Simulation summary

With PET-OMAD-S (machine-learned potential), we obtain for trigonal ordered Ge0.875Sn0.125 (space group P3m1) a volume per atom of 24.2 Å^3/atom. With PET-OMAD-S (machine-learned potential), we obtain for trigonal CdZnSSe (space group P3m1) (4 GPa) a volume per atom of 22.1 Å^3/atom. Calculations on monoclinic TaVO5 (space group Pm) with DFT-LDA yield a volume per atom of 11.9 Å^3/atom. When TaVO5 (Pnma) is measured, the volume is 16.19 Å³/atom (diffraction). Calculations on tetragonal CsPbClI2 (space group P4/mmm) with GGA-PBE yield a volume per atom of 47.3 Å^3/atom.